Formula & Symmetry & Case & Theory & Remark & Result & expt. \\
\hline
AgCuIn2Se4 & I-4 & - & DFT-HSE06 & - & calculated band gap 0.82 eV & AgCuIn2Se4 (alloy, I-42d): band gap = 1.14 eV (film, optical absorption) \\
Ho5Se5Si & C2/m & - & DFT-r2SCAN & - & ρ 7.35 g/cm³; E_compound − E_competing phases -18 meV per atom; electronic density of states at the Fermi level N(E_F) 0.19 per eV per atom & - \\
NZnZr2 & Cmcm & - & DFT-r2SCAN & - & ΔE_f -1.15 eV atom⁻¹ & - \\
Cd5In2Te8 & I-4m2 & - & DFT-r2SCAN & - & largest principal value of the r2SCAN BTE lattice thermal conductivity tensor at 300 K 2.89 W m-1 K-1 & - \\
Li2Se4SiZn & I-4 & - & r2SCAN+rVV10 & - & calculated band gap 3.23 eV & - \\
Cd2MgSe4Zn & I-42m & temperature: 600, bands: hse06, carriers: electrons, doping: 19 & perturbation theory (r2SCAN) & - & high-frequency dielectric constant used as input to AMSET 5.8 & - \\
AsGdTe & Pnma & temperature: 300 & Boltzmann equation in the hybrid HSE06 & - & mean ratio of phonon linewidth to phonon frequency at 300 K from the Boltzmann equation with HSE06 force constants 0.81 %; off-diagonal share of the lattice thermal conductivity at 300 K in an HSE06 BTE calculation 1.95 % & - \\
GeHLa & Pnma & (001) surface & DFT-r2SCAN & - & electron work function 3.06 eV & - \\
CuAu2AsO4 & P1 & - & DFT-HSE06 & - & magnetization M 0.00 μ_B/atom & - \\
FeLa3O6 & Cmc2_1 & - & HSE06, on the structure from r2SCAN+U, of the electrons alone, at long wavelengths & - & Δn 0.036; optical index n 1.989 & - \\
AsSnTe3 & R3m & - & DFT-r2SCAN & - & bulk elastic modulus 26 GPa & - \\
La2MgGeO6 & P21/c & temperature: 300 & DFT-HSE06 & - & lattice thermal conductivity along the most conductive direction at 300 K from the Boltzmann transport equation with HSE06 4.80 W m-1 K-1; κ_L,avg (300 K, isotopically pure, BTE, HSE06) 4.30 W m-1 K-1; 4-phonon scattering normalised by total scattering for heat-transporting modes at 300 K (phonon Boltzmann equation, HSE06 hybrid DFT) 7.0 %; thermal-conductivity-weighted median phonon mean free path at 300 K from HSE06 BTE calculations 39.8 nm; lattice thermal conductivity κ_a at 300 K (Boltzmann transport, HSE06 hybrid functional) 4.79 W m-1 K-1; κ_lat along the b axis at 300 K from the phonon Boltzmann equation in HSE06 4.30 W m-1 K-1 & - \\
Ca2PbSi3O9 & P-1 & temperature: 300 & DFT-PBEsol & - & maximum directional κ_lat at T = 300 K from the phonon BTE with PBEsol force constants 2.19 W m-1 K-1; κ_l,avg (300 K, isotopically pure, BTE, PBEsol) 1.74 W m-1 K-1; PBEsol-BTE ratio of four-phonon to total scattering for heat-transporting modes at T = 300 K 10.6 %; thermal-conductivity-weighted median phonon mean free path Λ_50 at 300 K (Boltzmann transport, PBEsol) 18.6 nm; a-axis lattice thermal conductivity at 300 K (BTE, PBEsol) 1.77 W m-1 K-1; b-axis lattice thermal conductivity κ_lat at 300 K (PBEsol, phonon BTE) 1.77 W m-1 K-1 & - \\
D019 Mn3Ga & P63/mmc & (20-21) surface & DFT-r2SCAN & - & surface energy σ 1.47 J/m^2 & - \\
Lu2S2Te & Immm & - & r2SCAN+rVV10 & - & largest principal value of the r2SCAN BTE lattice thermal conductivity tensor at 300 K 5.40 W m-1 K-1 & - \\
Ru2Sc7Te2 & Imm2 & temperature: 300 & DFT-PBEsol & without scattering by electrons; metallic, and in good metals electrons carry most of the heat; the lattice part leaves out scattering by electrons, so may be too high & maximum directional κ_lat at T = 300 K from the phonon BTE with PBEsol force constants 2.33 W m-1 K-1; κ_l,avg (300 K, isotopically pure, BTE, PBEsol) 2.08 W m-1 K-1; a-axis lattice thermal conductivity at 300 K (BTE, PBEsol) 2.33 W m-1 K-1; b-axis lattice thermal conductivity κ_lat at 300 K (PBEsol, phonon BTE) 2.04 W m-1 K-1; phonon contribution to the thermal conductivity along c at 300 K (Peierls–Boltzmann equation, GGA-PBEsol) 1.85 W m-1 K-1 & - \\
Bi2Mg2Sr & P-3m1 & - & DFT-r2SCAN & - & magnetization M 0.00 μ_B/atom & - \\
Au3SnP7 & P21/m & - & Boltzmann equation in the hybrid HSE06 & - & off-diagonal share of the lattice thermal conductivity at 300 K in an HSE06 BTE calculation 6.02 %; mean phonon Γ/ω (HSE06, 300 K) 1.8 % & - \\
Ca2Fe2N3 & C2/m & (11-1) surface & DFT-r2SCAN & - & surface energy σ 1.00 J/m^2 & - \\
Bi2Ge2S5 & Pnma & (301) surface & r2SCAN+rVV10 & - & surface energy σ 0.33 J/m^2 & - \\
C2GaTa3 & P6_3/mmc & - & DFT-r2SCAN & - & G 160 GPa; tensile modulus 394 GPa & - \\
La2O9Si3 & P6_3/m & - & DD-r2SCANH with spin-orbit coupling & - & excess of the smallest direct bandgap over the fundamental bandgap at the DD-r2SCANH level 0.24 eV & - \\
Pd5Se8 & F-43m & gap: HSE06, wavelength: 193, period: 100, width: 30, height: 225 & r2SCAN+rVV10, with independent particles & - & film n at 193 nm 1.90; film k at 193 nm 0.96 & - \\
Cs2Se3Sn & C2/m & - & r2SCAN+rVV10 & - & ΔE_f -1.11 eV atom⁻¹ & - \\
Bi5S7 & C2/m & - & DFT-r2SCAN & - & calculated band gap 0.00 eV & - \\
Pr10Sb3Te3 & P-62m & - & DFT-r2SCAN & - & ρ_ph(300 K) along the best-conducting direction (r2SCAN) 23.78 μΩ·cm & - \\
SnTb5Te5 & Cm & - & r2SCAN+rVV10 & - & ρ 7.37 g/cm³; E_compound − E_competing phases 39 meV per atom; electronic density of states at the Fermi level N(E_F) 0.23 per eV per atom & - \\
ZrFeAl & Amm2 & - & DFT-r2SCAN & - & calculated band gap 0.00 eV & - \\
HgMg2Te3 & Cc & - & a photodiode's simulation (drift-diffusion, with HSE06's gap and AMSET on r2SCAN's bands) & - & photodiode cut-off frequency 6.22 GHz; bandwidth × quantum efficiency 6.22 GHz; saturation photocurrent density 369.0 A/cm²; QE (λ = 355 nm) 100 % & - \\
BiO4Sc & I4_1md & - & DFT-HSE06 & - & calculated E_g (direct) 1.52 eV; ρ 6.87 g/cm³; E_compound − E_competing phases 68 meV per atom & - \\
BiCaRh & Pnma & (101) surface & r2SCAN+rVV10 & - & electron work function 3.22 eV & - \\
Al7N8Sc & Cm & - & DFT-HSE06 & - & magnetization M 0.00 μ_B/atom & - \\